Q: What does HSE06@PBE give for Ge8S3Se3Te2 in Pm?
A: The calculated smallest direct gap is 0.666 eV.

Task: estimate the PBEsol0 result for TiGeO4 in Cmmm.
Answer: calculated smallest direct gap 3.452 eV

Q: What does hybrid DFT (HSE06) give for AlGa2ScO6 in R3?
A: The calculated smallest direct gap is 5.580 eV.

Task: estimate the DFT (PBE) result for B8 baria (-0.5% biaxial strain in the (0001) plane).
Answer: calculated smallest direct gap 2.561 eV
In experiments on unstrained BaO (NaCl type, Fm-3m), the smallest direct gap is 3.98 eV (single crystal, 2 K, direct gap at X point).

Q: What does hybrid DFT (HSE06) give for BaSrTi2O6 in Amm2?
A: The calculated smallest direct gap is 3.584 eV.
In the lab, BaSrTi2O6 (alloy, Pm-3m) shows a smallest direct gap of 3.96 eV (film, optical transmittance).

Task: estimate the GW (G0W0 from LDA) result for rutile titanium(IV) oxide.
Answer: calculated smallest direct gap 3.276 eV
Experiment gives TiO2 (P42/mnm) a smallest direct gap of 3.2 eV (rutile).

Q: What does DFT (PBE) give for Ti2HfPb3O9 in P4/mmm?
A: The calculated smallest direct gap is 1.625 eV.

Task: estimate the DFT (PBEsol) result for SnSi6C7 in R3m (+2.4% uniaxial strain along [0001]).
Answer: calculated smallest direct gap 2.029 eV

Q: What does PBE0@PBE give for B1 magnesium monoxide (-1.2% biaxial strain in the (001) plane)?
A: The calculated smallest direct gap is 7.046 eV.
Experiment gives unstrained MgO (rock salt, Fm-3m) a band gap of 7.7 eV.

Task: estimate the GW (G0W0 from PBE) result for MgNaAs in P4/nmm (-1% uniaxial strain along [100]).
Answer: calculated smallest direct gap 1.851 eV

Task: estimate the r²SCAN0 result for PbZn5S3Se3 in Cm (on the lattice of PbCd5S3Se3).
Answer: calculated smallest direct gap 3.401 eV

Q: What does LAK give for Ga2Al3Sb3As2 in R3m (remark: doubtful: the gap is so narrow that the bands may be crossed or inverted)?
A: The calculated smallest direct gap is 0.141 eV.

Task: estimate the GW (G0W0 from PBE) result for Ge2Si in P3m1.
Answer: calculated smallest direct gap 1.172 eV

Task: estimate the HSE06@PBE result for NbTaY2O8 in C2 (-1.5% uniaxial strain along [010]).
Answer: calculated smallest direct gap 5.920 eV

Task: estimate the HSE06@PBE result for ordered SnS1.75Te0.25 in R3m.
Answer: calculated smallest direct gap 0.846 eV

Task: estimate the GW (G0W0 from PBEsol) result for β-bismuth(I) iodide in C2/m.
Answer: calculated smallest direct gap 1.320 eV
Measurements on it find a band gap of 0.14 eV (ARPES on cleaved).